Benchmark for BaSc2O4 (C2/c)

Volume. Calculations give 13.98 Å³/atom with DFT-r2SCAN. In the lab it is 14.05 Å³/atom (diffraction) and 14.01 Å³/atom (diffraction).